Calculated properties

| Crystal | Space group | System | Functional | Remark | Result | measured |
|---|---|---|---|---|---|---|
| orthorhombic CuAg | Pmmn, No. 59 | lattice fixed to that of AuAg | DFT (PBEsol) | - | DOS within ~0.2 eV of E$_F$ 0.302 states/eV per atom; average electron speed at the Fermi level 10.17 10⁵ m/s; ħω_p (directional average) 8.256 eV; ρ × λ (directional average) 8.415 10⁻¹⁶ Ω m² | - |
| rhombohedral SrSnS$_2$ | R$\bar{3}$m, No. 166 | - | GLLB-SC | - | effective mass of electrons 0.33 m₀ | - |
| orthorhombic TaPt$_2$ | Cmcm, No. 63 | under uniaxial strain of -0.75% in the [100] direction | hybrid DFT (HSE06) | - | lowest optical phonon frequency at Γ (imaginary shown as negative) -31.19 cm-1 | - |
| Cd3GeI8 | R-3m | - | TPSS | - | effective mass of electrons 0.43 m₀ | - |
| chalcopyrite copper gallium diselenide | - | +1.5% (110) biaxial strain | hybrid DFT (HSE06) | - | theoretical energy gap 1.29 eV | unstrained CuGaSe2 (chalcopyrite, I-42d): band gap = 1.73 eV (low temperature) |
| rhombohedral Cd$_2$Zn$_3$Se$_3$Te$_2$ | R3m, No. 160 | +0.5% (11$\bar{2}$0) biaxial strain | hybrid DFT (HSE06) | - | theoretical energy gap 0.87 eV | - |
| orthorhombic La$_4$TeSe$_3$Cl$_4$ | Fmm2, No. 42 | - | r2SCAN+D3(BJ) | - | max. Γ phonon freq. (computed cell) 216.3 cm-1 | - |
| GaAlS2 | P-6m2 | - | PET-OMAD-S+D3(BJ) (machine-learned potential) | - | modulus of rigidity (Hill average) 25.37 GPa; Young's modulus (Voigt–Reuss–Hill average) 63.28 GPa; second-order elastic constant C$_{11}$ 110.6 GPa; second-order elastic constant C$_{12}$ 35.01 GPa; second-order elastic constant C$_{13}$ 13.47 GPa; second-order elastic constant C$_{33}$ 57.46 GPa | - |
| CrGeS2 | R-3m | on the lattice of CrSnS2 | hybrid DFT (HSE06) | - | DOS within ~0.2 eV of E$_F$ 0.254 states/eV per atom; degree of spin polarisation around E$_F$ 42.60 %; maximum local spin moment 2.968 μ_B | - |
| monoclinic MgZnP | C2/m, No. 12 | - | hybrid DFT (HSE06) | - | formation energy from the elements -0.40 eV atom⁻¹ | - |
| tetragonal NaLiIn$_2$Te$_4$ | I$\bar{4}$, No. 82 | +1.5% [001]/[100] shear strain | DFT (r2SCAN) | - | lowest optical phonon frequency at Γ (imaginary shown as negative) 38.00 cm-1; average electronic part of the relative permittivity 5.971; long-wavelength refractive index n$_∞$ averaged over polarisation directions 2.444 | - |
| rhombohedral ordered Mg$_{0.6}$Cd$_{0.4}$O | R$\bar{3}$m, No. 166 | - | DFT (r2SCAN) | - | lowest optical phonon frequency at Γ (imaginary shown as negative) 76.39 cm-1; average lattice thermal conductivity at room temperature 8.575 W/mK; 300 K lattice thermal conductivity (LTC) transverse to the c axis 9.934 W/mK; c-axis component of the lattice thermal conductivity tensor at room temperature 5.856 W/mK; κ$_l$,avg (300 K, no isotope scattering) 8.831 W/mK | - |
| tetragonal Cs$_2$PbF$_2$At$_2$ | I4/mmm, No. 139 | external pressure of 1.5 GPa | HISS | - | volume per atom 33.1 Å^3/atom | - |
| orthorhombic AgAuCuSbTe$_4$ | P222, No. 16 | - | DFT (PBEsol) | - | volume per atom 25.7 Å^3/atom | - |
| tetragonal ZrS (zirconium monosulfide) | P4/nmm, No. 129 | - | PET-MAD-S 1.6 (machine-learned potential) | doubtful: it relaxed to a cell whose proportions differ from the given one's by over 8% | volume per atom 18.7 Å^3/atom | volume = 19.88 Å³/atom (diffraction) |
| Cs2CaMgF6 | Fm-3m | - | HSE06+BSE | - | binding energy E$_b$ of the lowest-energy direct exciton 1.230 eV; E$_{opt}$ (first bright exciton) 8.289 eV; refractive index at 589 nm including excitonic effects 1.600 | - |
| rhombohedral Ba$_2$BiNbO$_6$ | R$\bar{3}$, No. 148 | +2% (0001) biaxial strain | DFT (PBEsol) | without LO-TO splitting | highest optical phonon frequency at Γ 715 cm-1 | - |
| orthorhombic AgHSe | Aem2, No. 39 | +3% biaxial strain in (100), no Poisson relaxation | r2SCAN+rVV10 | - | strain-induced change in total energy 4.018 meV atom⁻¹; mean biaxial stress (tension positive) 0.968 GPa | - |
| InB2N3 | P3m1 | - | DFT (PBEsol) | - | bulk elastic modulus 231 GPa | - |
| HfTiAg2 | P4mm | - | DFT (PBEsol) | - | bulk elastic modulus 132 GPa | - |
| rhombohedral LiCa$_2$AgCl$_6$ | R3, No. 146 | - | PBEsol+D3(BJ) | - | volume per atom 22.9 Å^3/atom | - |
| Sr3Sc2O6 | I4/mmm | -2.4% biaxial strain in the (001) plane | DFT (PBEsol) | - | mean biaxial stress (tension positive) -6.065 GPa | - |
| Ba4Se3Te | I4/mmm | -0.5% uniaxial strain along [110] | DFT (PBEsol) | - | volume per atom 36.8 Å^3/atom | - |
| tetragonal Cs$_2$SF$_4$Cl$_2$ | I4/m, No. 87 | - | DFT (r2SCAN) | without LO-TO splitting | highest optical phonon frequency at Γ 488 cm-1 | - |